Computed values

We ran PET-MAD-S 1.6 (machine-learned potential) on ordered Ta0.5Nb0.5N in No. 44 and found that its volume per atom is 10.8 Å³/atom.
We ran LDA on BiSbS3 in No. 12 (remark: doubtful: it relaxed to a cell whose proportions differ from the given one's by over 8%) and found that its volume per atom is 23.4 Å³/atom.
We ran MACE-MPA-0 (machine-learned potential) on FePtPd2Ni2 in No. 5 and found that its volume per atom is 13.7 Å³/atom.
When ScAlN2 in P4/mmm is calculated with PBE, the volume per atom is 10.2 Å³/atom.
We ran MACE-MPA-0 (machine-learned potential) on ScInAl2O6 in Cm and found that its volume per atom is 11.8 Å³/atom.
When ordered Ge0.5Si0.5O2 in No. 7 is calculated with PBEsol, the volume per atom is 15.3 Å³/atom.
We ran MACE-MPA-0+D3(BJ) (machine-learned potential) on titania-B and found that its volume per atom is 12.1 Å³/atom. Experimentally, TiO2 (P42/mnm) has a volume of 10.41 Å³/atom (diffraction).
When K2MnF4 in I4/mmm is calculated with MACE-MPA-0+D3(BJ) (machine-learned potential), the volume per atom is 17.1 Å³/atom.